Calculated properties

Formula & Symmetry & System & Theory & Remark & Result & observed \\
\hline
CrCo3O8 & R-3m, No. 166 & - & PBE+D3(BJ) & - & net magnetic moment 0.26 μB per atom & - \\
ordered W0.5Mo0.5 & Cmmm, No. 65 & (010) surface, 9.0 Å film & EAM (force field) & - & surface energy 2.36 J/m² & - \\
ZrGeO4 & Cmmm & - & SevenNet-l3i5 (machine-learned potential) & - & volume 11.5 Å³ per atom & ZrGeO4 (I41/a): volume 10.41 Å³/atom (diffraction) \\
TiMoSi2 & - & (100) film, about 8 Å thick (on the ordered crystal's own axes), with Zr for the outermost Ti & DFT (r2SCAN) & - & work function 3.80 eV & - \\
MnBi2Te4 & R-3m, No. 166 & 2D sheet, 1 layer & PET-OMat-S+D3(BJ) (machine-learned potential) & - & cleavage energy 0.41 J/m² & - \\
WMo2Si6 & Immm & (001) surface, 9.6 Å film & MACE-MPA-0 (machine-learned potential) & - & surface energy 2.66 J/m² & - \\
TiNb4AlC2 & P-6m2, No. 187 & (11-20) surface, 4.6 Å film & vdW-DF-cx & - & calculated band gap 0.00 eV & - \\
PdSi & - & (100) surface slab, about 11 Å thick & DFT (PBEsol) & - & work function 4.91 eV & - \\
wurtzite InAs & - & (11-20) surface, 4.3 Å film & DFT (PBE) & - & ionization potential 5.21 eV & InAs (F-43m): ionisation energy 5.3 eV (photoemission threshold) \\
ordered InP0.5Sb0.5 & Pmn21, No. 31 & - & DFT (PBE) & - & formation energy -0.14 eV per atom & - \\
YPtBi & F-43m & neutral B interstitial, 24-atom cell, from the pure elements & PET-OMat-S (machine-learned potential) & - & formation energy 3.69 eV & - \\
rock-salt CaSe & Fm-3m & (110) surface, 10.5 Å film & SevenNet-l3i5+D3(BJ) (machine-learned potential) & - & surface energy 1.04 J/m² & - \\
BaSrF2I2 & R-3m & (11-20) surface, 8.5 Å film & DFT (PBEsol) & - & electron affinity 2.39 eV & - \\
CdI2-type HfSe2 & - & 2D sheet, 2 layers & optB88-vdW & - & hole mass (harmonic mean over directions) 0.189 m_e & - \\
Na2HgO2 & I4/mmm & (110) surface, 4.9 Å film & HSE06@PBE & - & calculated band gap 3.51 eV & - \\
Ru2Si & Pnma, No. 62 & (100) surface, 10.5 Å film & MACE-MPA-0 (machine-learned potential) & - & surface energy 2.44 J/m² & - \\
MgHfTiO5 & Amm2 & - & SCAN & doubtful & mean electron effective mass 3.07 electron masses & - \\
ordered Si0.75Ge0.25 & Cc, No. 9 & (010) surface, 10.0 Å film, hydrogen-capped & PET-OMAD-S (machine-learned potential) & - & surface energy relative to the bulk and H2 molecules 0.163 J/m² & - \\
Cd4Zn4Se3Te5 & Pm, No. 6 & - & GLLB-SC & - & mean electron effective mass 0.09 electron masses & - \\
TaNb2CN2 & Immm, No. 71 & - & DFT (r2SCAN) & doubtful: it includes the strain energy of another functional's geometry & formation energy -0.99 eV per atom & - \\
YScInN3 & Imm2, No. 44 & (010) surface, 7.1 Å film & DFT (PBE) & - & electron affinity 2.70 eV & - \\
Ti & Fm-3m & (110) surface, 17.2 Å film & MEAM (force field) & - & surface energy 2.27 J/m² & Ti (P63/mmc): mean surface energy 1.7 J/m² \\
ordered Sn0.5Si0.5 & Pmma, No. 51 & - & DFT (PBE) & - & lattice constant a 4.287 Å; lattice constant b 4.203 Å; lattice constant c 12.23 Å; density 4.425 g/cm³; mean distance to the nearest neighbour 2.575 Å; shortest distance between two atoms other than H 2.450 Å & - \\
MgGeO3 & C2/m, No. 12 & (001) surface, 18.7 Å film & HSE06@PBE & - & calculated smallest direct gap 4.423 eV & bulk MgGeO3 (Pbca): optical gap 5.68 eV (polycrystal, 295 K, diffuse reflectance) \\
Hf3Mo2WC3N3 & P31m & - & MACE-MPA-0 (machine-learned potential) & - & bulk modulus 240 GPa & - \\
MoCrAl & I4mm, No. 107 & (110) surface, 4.3 Å film & DFT (PBE) & doubtful & density of states within about 0.2 eV of the Fermi level 1.080 states/eV per atom & - \\
PtSeTe & Cm, No. 8 & - & DFT (PBEsol) & - & lattice constant a 12.07 Å; lattice constant b 3.910 Å; lattice constant c 8.469 Å; density 10.03 g/cm³; mean distance to the nearest neighbour 2.585 Å; β of the conventional cell 93.04 ° & - \\
RuCo3Ni2 & Pmmm & - & DFT (PBEsol) & - & volume 10.9 Å³ per atom & - \\
CdNiCl4 & C2/m, No. 12 & 2D sheet, 2 layers & PBE+U & - & net magnetic moment 0.33 μB per atom & - \\
B2 LiHg & - & (110) surface, 11.5 Å film & DFT (PBEsol) & - & work function 3.76 eV & - \\
GaAlBAs3 & P3m1 & (11-20) surface, 9.6 Å film & revPBE & doubtful: it includes the strain energy of another functional's geometry & surface energy 0.32 J/m² & - \\
PtPdSe2S2 & Pc & sheet, 1 layer & rev-vdW-DF2 & - & formation energy -0.24 eV per atom & - \\